First-principles data

1. structural model 3 of SiO2 on (001)-oriented Si, added F atom (bonded to 1 Si at 1.58 Å; 5.4 Å into the amorphous SiO2 from the interface) at an O dangling bond (backed by one Si) with F in place of the O (charge 0; 5.4 Å into the amorphous SiO2 from the interface) in a stack: PBEsol ΔSCF on HSE06 geometries (remark: atoms' shifts narrowly missed their lab check; one small model of the interface) binding energy of the fluorine 1s core level with respect to the top of the silicon valence band, calibrated on one measured line 686.81 eV
2. the gas-phase dissociative electron attachment e⁻ + HfCl3(SMe) → HfCl2(SMe)⁻ + Cl: CCSD(T)//ωB97X-D3(BJ) (remark: not checked against measurements; a ground state's spin is unsure) thermodynamic threshold (T = 0 K) 4.05 eV
3. α-cristobalite SiO2(101) with 4.9 single silanols per nm², C atom (in C6H17N3Sn; bonded to 3 H and N; one of 5 alike) of the adsorbed product of the step O-Sn(NMe2)3* + H → O-Sn(NMe2)2(NMeCH2)* + H2 (earlier: Sn(NMe2)4 binds at O-H and loses NMe2 as HNMe2), coverage 0.61 per nm²: r2SCAN ΔSCF on r2SCAN+rVV10 geometries (remark: not checked against measurements; the product may have lower forms) C 1s BE shift vs. C bonded to 3 H and N in Sn(NMe2)4(g) 0.49 eV, C 1s XPS binding energy shift due to initial-state effects, relative to C attached to 3 H and N in tetrakis(dimethylamino)tin (TDMASn) vapor 1.11 eV, final-state (screening) part of the C 1s shift (relative to C bonded to 3 H and N in gaseous Sn(NMe2)4) -0.62 eV
4. Si (elemental silicon), zinc on a lattice site complexed with iron at an interstitial site (Zn_Si–Fe_i), charge 0, spin 2, about Cs symmetry, nucleus: Si with 3 Si at 2.35 to 2.39 Å, 1 Zn at 2.47 Å and 1 Fe at 2.56 Å, 2.56 Å from the atom with the most spin, mean of 2 alike: HSE (remark: the isotropic part lacks core polarization) ²⁹Si A-tensor principal component of least magnitude -11.5 MHz, intermediate-magnitude principal value of the ²⁹Si hyperfine tensor -12.0 MHz, ²⁹Si HF tensor principal value Aii (largest in magnitude) -23.4 MHz
5. CH2C(N)CH2O* + O* → CH2C(N)CHO* + OH* on Cu(111): RPBE//rev-vdW-DF2 (remark: not checked against measurements) reaction energy with each species adsorbed separately -0.89 eV
6. alpha-aluminium oxide (space group No. 167), molybdenum substituting for aluminum (MoAl): HSE shortest Mo–O bond length, q = 0 2.03 Å, Mo displacement from the ideal lattice site, charge state 0 0.01 Å, shortest Mo–O bond length, q = -1 2.09 Å, Mo displacement from the ideal lattice site, charge state -1 0.09 Å, shortest Mo–O bond length, q = -2 2.11 Å, Mo displacement from the ideal lattice site, charge state -2 0.05 Å
7. gas-phase reaction AlBr2 → AlBr + Br: ωB97M(2)//PBE0-D3(BJ) (remark: not checked against measurements) reaction enthalpy for bond cleavage at 298 K 220.9 kJ mol⁻¹
8. amorphous indium gallium zinc oxide with an atomic ratio of In:Ga:Zn = 3:1:2, In atom (neighbours O at 2.11, 2.14, 2.15, 2.27 and 2.53 Å; H at 1.87 Å; nearest metal Zn at 2.95 Å; 1.87 Å from the defect) at an O vacancy holding one H (charge 0; as H on metal; the missing O was bonded to 2 In, 1 Ga and 1 Zn; nearest metals Zn at 1.9 Å, Ga at 2.0 Å, In at 2.1 Å, In at 2.2 Å and Ga at 3.7 Å): LAK on r2SCAN geometries (remark: a learned potential made the glass; it may ionize in a larger cell; this form is never the stable one in HSE06) site-projected s spin magnetisation (PAW sphere) 0.011 electrons, α minus β p-electron population in the atom's PAW sphere 0.010 electrons, nd↑ − nd↓ in the atom's PAW sphere 0.003 electrons
9. gaseous WF2Cl3⁻, triplet, anion of: trichlorodifluorotungsten: ωB97X-D3(BJ) Hirshfeld partial charge on tungsten 0.46 e, charge on each fluorine atom by Hirshfeld partitioning -0.24 e, lowest Cl Hirshfeld atomic charge -0.38 e, most positive chlorine Hirshfeld atomic charge -0.23 e, integrated spin density on the W atom (Hirshfeld partitioning) 1.59, Hirshfeld spin population ρ_spin of each F 0.06
10. free-standing (110) slab of monoclinic (P21/c) HfO2 with 8 cation layers, H2O uptake: 1 per 38 Å² per face: r2SCAN+rVV10 (remark: not checked against measurements) average nearest-neighbour bond length in cation plane 1 counted inwards from the surface (mean of upper and lower faces) 2.082 Å, average nearest-neighbour bond length in cation plane 2 counted inwards from the surface (mean of upper and lower faces) 2.126 Å, average nearest-neighbour bond length in cation plane 3 counted inwards from the surface (mean of upper and lower faces) 2.119 Å, average nearest-neighbour bond length in cation plane 4 counted inwards from the surface (mean of upper and lower faces) 2.124 Å
11. thermal ALD of Ru on Ru(0001) from Ru(tmm)(CO)3, then CH3OH, doses: 10 Pa for 2 s then 100 Pa for 10 s, with 5 s purges, tmm: trimethylenemethane: a mean-field microkinetic model on RPBE//rev-vdW-DF2 (worse than guessing on published processes) (remark: this model missed its lab check; the model has no sink for the precursor's carbon, so any that stays limits growth; no growth of Ru, with solid C favoured; that may be false, as this functional puts deposition too far uphill) net growth per cycle (GPC) of Ru at 100 °C 0.00 atoms/nm², net growth per cycle (GPC) of Ru at 200 °C 0.00 atoms/nm², net growth per cycle (GPC) of Ru at 300 °C 0.00 atoms/nm², net growth per cycle (GPC) of Ru at 400 °C 0.00 atoms/nm²
12. Rh (space group Fm-3m), free-standing 1.32 nm thick (111) film, 6 atomic layers: PBEsol on rescaled r2SCAN geometries (remark: functionals differ widely on its moments) N(EF) 1.50 states/(eV atom)
13. GaP (gallium(III) phosphide), oxygen substituting for phosphorus (OP), spin state with total moment 1 μB for defect charge 0 and 0 μB for defect charge -1: HISS (remark: one vibration describes it poorly; such values missed their lab check) electron–phonon coupling strength (Huang–Rhys factor) in charge state 0, from the geometry of charge state -1 79, effective harmonic phonon energy of the q = 0 potential energy curve in the 0/-1 configuration coordinate diagram 16 meV, electron–phonon coupling strength (Huang–Rhys factor) in charge state -1, from the geometry of charge state 0 25, effective harmonic phonon energy of the q = -1 potential energy curve in the 0/-1 configuration coordinate diagram 20 meV, full width at half maximum of the emission band at 0 K for hole capture at charge -1 0.22 eV
14. gas-phase dissociative ionization e⁻ + SnF4(py) → SnF4 + pyridine⁺ + 2 e⁻, py: pyridine: r2SCAN-D4//ωB97X-D3(BJ) (remark: not checked against measurements) thermodynamic threshold (T = 0 K) 10.17 eV
15. gas-phase ion-pair formation e⁻ + Zr(MeCp)2 → Zr(MeCp)⁺ + MeCp⁻ + e⁻: ωB97M-V//ωB97X-D3(BJ) (remark: not checked against measurements) thermodynamic threshold (T = 0 K) 8.52 eV
16. hydroxylated ZrO2(-111) in the monoclinic phase, with 4.5 bridging OH/nm², H2O adsorbed on a full inhibitor layer of butanethiol (bound by BuSH + OH* → C4H9S* + H2O; 3.0 per nm²), A = 1.33 nm² per cell: transition-state theory on r2SCAN+rVV10 (remark: this method missed its lab check on layers' densities and losses) Arrhenius desorption activation energy of the intact molecule at 250 °C 0.83 eV, log10 of the pre-exponential for desorption of the adsorbed molecule without reaction, in s⁻¹, at 250 °C 16.3, log10(k_des/s⁻¹) for molecular desorption at 150 °C 6.4, log10(k_des/s⁻¹) for molecular desorption at 250 °C 8.3, log10(k_des/s⁻¹) for molecular desorption at 350 °C 9.6, log10(k_des/s⁻¹) for molecular desorption at 450 °C 10.5
17. clean (111) facet of Cu2O, ordered monolayer of the carboxylic acid C12H22O2 (R-COOH → RCOO* + H*, R = undec-10-enyl, H* on a surface anion), grafting density 4.84 molecules/nm², 3 per simulation cell: rev-vdW-DF2 (remark: a non-stoichiometric surface may be more stable; not every molecule is bonded to the surface; protons moved, so the layer isn't quite the equation's product; includes a rearrangement of the surface) number of gauche torsions along the tails, Ng 0 per cell, mean count of surface attachment bonds 1 per molecule, mean d(O_mol–Cu_surf) 2.03 Å
18. β-Si3N4 (space group P63/m), Cr on Si's site, charge 0, spin 1, about Cs symmetry, nucleus: Cr with 4 N at 1.79 to 1.84 Å, part of the defect and with the most spin: DD-PBE0 on HSE06 geometries net unpaired spin inside the atomic Voronoi polyhedron 1.912 electrons
19. cristobalite-like germanium(IV) selenide (space group No. 122), zinc substituting for germanium (ZnGe), growth conditions chosen to minimise the dopant's formation energy, chemical potentials of -1.66 eV (Zn) and -0.9 eV (Ge) referenced to the elements: r2SCAN+rVV10 with HSE06 band edges (remark: not checked against measurements) E_f(q = 0, EF = E_VBM) 1.54 eV, E_f(q = -2, EF = E_VBM) 3.46 eV, midgap formation energy 1.08 eV
20. gaseous BH2(vinyl)⁻, doublet, anion of: vinylborane: ωB97X-D3(BJ) zero-point energy correction 1.610 eV, min. harmonic vib. freq. 355 1/cm, highest harmonic vibrational frequency 3176 1/cm
21. monoclinic InGaZnO4 (indium gallium zinc oxide) (space group No. 10), tungsten substituting for indium complexed with a zinc vacancy (WIn–VZn), Ga and Zn ordered in rows, charge +2, spin 1/2, on the In site with 6 O at a mean 2.19 Å, about C1 symmetry, nucleus: Ga with 4 O at 1.85 to 1.88 Å, 2.54 Å from the atom with the most spin: HSE (remark: not fully relaxed; the isotropic part lacks core polarization) Fermi contact term for ⁶⁹Ga -49.2 MHz, b(⁶⁹Ga) (axial hf term, A∥ = a + 2b) 0.76 MHz
22. cubic WN (tungsten mononitride) (space group No. 221), lithium at an interstitial site (Li_i): r²SCAN (remark: not checked against measurements) dissolution energy of Li, referenced to bulk Li -1.85 eV
23. Ni(tmeda) adsorbed on Ni-terminated δ-Ni2Si(100) (axes b < a < c), tmeda: tetramethylethylenediamine: rev-vdW-DF2 (remark: this method missed its lab check) formation energy ΔEf with respect to solid nickel and gaseous CH4, NH3 and H2 3.28 eV
24. V_O defect in amorphous In-Zn oxide, In/Zn = 1/3, number of atoms: 153, sample index: 1: HSE06 + transition-state theory with r2SCAN prefactors (remark: a learned potential made the glass; not checked against measurements) log10 of the defect diffusion coefficient in cm²/s at 100 °C, with the Fermi level at the CBM and trapping at charge 0 -13.2, log10 of the defect diffusion coefficient in cm²/s at 200 °C, with the Fermi level at the CBM and trapping at charge 0 -10.7, log10 of the defect diffusion coefficient in cm²/s at 300 °C, with the Fermi level at the CBM and trapping at charge 0 -9.1, log10 of the defect diffusion coefficient in cm²/s at 400 °C, with the Fermi level at the CBM and trapping at charge 0 -8.1
25. dissociative electron capture by GaCl(OH)2 in the gas phase giving GaCl(OH) + OH⁻: B2GP-PLYP-D3(BJ)//ωB97X-D3(BJ) (remark: not checked against measurements) thermodynamic threshold (T = 0 K) 2.56 eV
26. amorphous indium gallium zinc oxide with an atomic ratio of In:Ga:Zn = 2:2:1, Ga atom (bonded to 4 O; 2.72 Å from the defect) at interstitial H (charge +1; as a hydroxyl; nearest metals Zn at 2.5 Å, Zn at 2.6 Å, Ga at 2.7 Å, In at 2.7 Å and In at 2.9 Å): LAK on r2SCAN geometries (remark: such values missed their lab check; a learned potential made the glass) C_Q(⁷¹Ga) 24.6 MHz
27. amorphous indium gallium zinc oxide with an atomic ratio of In:Ga:Zn = 1:1:2, H atom (neighbours Zn at 1.68 Å (which has 4 O), Ga at 1.70 Å (4 O); nearest O at 2.47 and 2.51 Å) at interstitial H (charge -1; as H on metal; nearest metals Zn at 1.7 Å, Ga at 1.7 Å, Zn at 2.9 Å, Zn at 3.0 Å and In at 3.3 Å): r²SCAN (remark: such values missed their lab check, which had only other elements; a learned potential made the glass; usually not the lowest form at this charge; includes a lasting rearrangement of the glass) ²H quadrupolar coupling constant (C_Q) 0.047 MHz, η (EFG) 0.86
28. CHNH2 adsorbed on Co(0001): RPBE//rev-vdW-DF2 (remark: the same calculation in rev-vdW-DF2 missed its lab check) formation energy relative to CH4(g), NH3(g) and H2(g) 2.11 eV
29. gaseous PtH(MeCp)(CH3)2: ωB97X-D3(BJ) net dipole moment 1.85 D
30. β-Ga2O3 (space group C2/m): r²SCAN lattice parameter along the a axis 12.276 Å, lattice parameter b 3.047 Å, lattice parameter c 5.822 Å, angle between the a and c lattice vectors 103.8 deg [observed: a = 12.214, b = 3.037, c = 5.798 Å (beta (monoclinic), on the paper's own axes)]
31. gas-phase reaction Pt(CO)3(PMe3) → Pt(CO)3 + PMe3: r2SCAN-D4//PBE0-D3(BJ) (remark: not checked against measurements) reaction enthalpy for bond cleavage at 298 K 121.5 kJ mol⁻¹
32. an isolated pair of neutral Ar and Lu atoms, lowest electronic state found, relative to the separate atoms: scalar-relativistic r2SCAN (remark: not checked against measurements) interaction energy at a separation of 2.2 Å 1.717 eV, interaction energy at a separation of 2.4 Å 0.939 eV, interaction energy at a separation of 2.6 Å 0.522 eV, interaction energy at a separation of 2.8 Å 0.303 eV, interaction energy at a separation of 3 Å 0.180 eV, interaction energy at a separation of 3.25 Å 0.092 eV